DFT results

Crystal & Symmetry & Case & Theory & Remark & Result & expt. \\
\hline
orthorhombic Ag3Sr2Zn & #69 & - & DFT-PBEsol & - & electronic DOS in a window of about ±0.4 eV centered on the Fermi energy 0.509 states/eV per atom & - \\
C40 TaSi2 & P6422 & (11-20) surface, 3.2 Å film & DFT-HSE06 & - & work function Φ 4.41 eV & TaSi2 (P6222): work function = 4.71 eV (298 K) \\
Co2Hf3Si4 & C2/m & neutral Co vacancy, 27-atom cell & DFT-PBEsol & - & electronic DOS in a window of about ±0.4 eV centered on the Fermi energy 0.537 states/eV per atom & - \\
α-lead dioxide & - & Fe_Pb, 1 of 8 replaced & rVV10 & doubtful: the moment doesn't fit the electron count, so bands are partly filled on this k-mesh & M_tot per cell 2.468 μB; largest local magnetic moment (spin contribution) 1.870 μB & - \\
AcLaS4 & - & (010) film, about 8 Å thick (on the ordered crystal's own axes), with Y for the outermost Ac & SOGGA & - & ionization potential 4.54 eV & - \\
monoclinic S3SeSnZr & #12 & neutral S_Sn (next to 6 S), pure-element reservoirs, 24-atom supercell & DFT-HSE06 & doubtful: it includes the strain energy of another functional's geometry & energy of formation 3.00 eV & - \\
tetragonal CsH2Rb & #123 & Ba_Cs, 1 of 8 replaced & r²SCAN+rVV10 & doubtful: it includes the strain energy of another functional's geometry & substitution energy E_sub 0.92 eV & - \\
spinel Cr2Se4Zn & - & - & DFT (LDA) & - & magnetic moment per atom 0.84 μB/atom & saturation moment per atom = 0.8571 μB (spinel, 2 K, magnetisation) \\
Ti3WCo2 & P4/mmm & - & DFT-r2SCAN & - & a-axis lattice constant 3.043 Å; lattice constant c 9.035 Å; density ρ 8.841 g/cm3; mean NN distance 2.607 Å; average distance d_avg from Ti to the 8 nearest atoms 2.627 Å & - \\
triclinic Pb6STe5 & #2 & Sb_Pb (next to 1 S and 5 Te), 1 of 12 replaced & DFT-HSE06 & - & calculated maximum bandgap in the neighbourhood of the Fermi energy 1.008 eV; calculated E_gap (HOMO-LUMO) 0.000 eV & - \\
cubic Al2CY6 (111) surface & #225 & 22.1 Å thick & DFT-PBEsol & - & specific surface energy 1.10 J/m^2 & - \\
15R-silicon carbide & - & - & optB88-vdW & - & calculated maximum bandgap in the neighbourhood of the Fermi energy 2.100 eV; calculated E_gap (HOMO-LUMO) 2.100 eV & band gap = 3.0 eV (15R, indirect) \\
tetragonal MoRh3Zn2 (101) surface & #123 & 10.9 Å thick & PET-OMat-S (machine-learned potential) & - & specific surface energy 1.96 J/m^2 & - \\
rhombohedral calcium stannate (CaSnO3) & #148 & Ti_Sn, 1 of 8 replaced & DFT-PBEsol & - & substitution energy E_sub -4.00 eV & - \\
tetragonal Cl5Cs2Tl & #107 & - & DFT-HSE06 & - & cell volume per atom 38.8 A^3/atom & Cl5Cs2Tl (Pnma): volume = 32.49 Å³/atom (diffraction) \\
tetragonal Ba2MgPd4Sb3 & #115 & - & DFT-HSE06 & - & electronic DOS in a window of about ±0.4 eV centered on the Fermi energy 0.368 states/eV per atom & - \\